{"formula": "(0 1 0)-oriented RbHgF2Br surface", "sg": "P2_1/m", "case": "4.8 Å film", "xc": "HSE12s", "ionization energy [eV]": 7.3}
{"formula": "ZnSiO3 (zinc metasilicate)", "sg": "Pnc2", "case": "(0 1 0) slab, 14.4 Å film", "xc": "optB88-vdW", "ionization energy [eV]": 6.7}
{"formula": "ScTaO4 (scandium tantalate)", "sg": "P2_1", "case": "(0 0 1) slab, 10.3 Å film", "xc": "DFT (r2SCAN)", "ionization energy [eV]": 4.7}
{"formula": "Ag2GeO3 (silver metagermanate)", "sg": "Cmc2_1", "case": "(1 0 0) slab, 9.7 Å film", "xc": "hybrid DFT (HSE06)", "ionization energy [eV]": 6.6}
{"formula": "Cs2AgBiCl6", "sg": "I4/m", "case": "(100) surface, 3.8 Å film", "xc": "DFT (PBEsol)", "ionization energy [eV]": 5.1, "experiment": "Cs2AgBiCl6 (Fm-3m): ionisation energy = 6 eV (film, UPS)"}
{"formula": "InMnI3", "case": "(110) film, about 8 Å thick (on the ordered crystal's own axes), with Cl for the outermost I", "xc": "DFT (PBEsol)", "ionization energy [eV]": 5.7}
{"formula": "Zr3Se4Te2", "sg": "C2/m", "case": "free-standing 2D crystal, 2 layers", "xc": "r2SCAN+D3(BJ)", "ionization energy [eV]": 5.2}
{"formula": "Hf3S3Se2Te", "case": "free-standing 2D crystal", "xc": "HSEsol", "remark": "doubtful", "ionization energy [eV]": 6.0}
{"formula": "(1 0 0)-oriented Cd2ZnS2Te surface", "sg": "Imm2", "case": "8.3 Å film", "xc": "sX-LDA", "ionization energy [eV]": 6.1}
{"formula": "(1 0 0)-oriented LaCoN3 surface", "sg": "P-1", "case": "4.0 Å film", "xc": "DFT (r2SCAN)", "ionization energy [eV]": 3.1}
{"formula": "CdHg4Se2Te3", "sg": "I-4m2", "case": "(100) surface, 4.5 Å film", "xc": "hybrid DFT (HSE06)", "ionization energy [eV]": 5.6}
{"formula": "(11-20)-oriented Cd2ZnSSe2 surface", "sg": "P3m1", "case": "10.3 Å film", "xc": "DFT (PBEsol)", "ionization energy [eV]": 5.8}
{"formula": "As4S3Te3", "case": "free-standing 2D crystal", "xc": "DFT (PBEsol)", "remark": "doubtful", "ionization energy [eV]": 5.9}
{"formula": "(1 0 0)-oriented Rb3AuSn4 surface", "sg": "Pmmn", "case": "14.1 Å film", "xc": "DFT (PBEsol)", "ionization energy [eV]": 3.1}
{"formula": "SiP2 (silicon diphosphide)", "case": "Ge substituting for P (site 2 of 4) in a sheet, 1 in 32", "xc": "DFT (r2SCAN)", "ionization energy [eV]": 5.7}
{"formula": "(1 0 0)-oriented KGeNO surface", "sg": "Pca2_1", "case": "5.7 Å film", "xc": "DFT (r2SCAN)", "ionization energy [eV]": 4.3}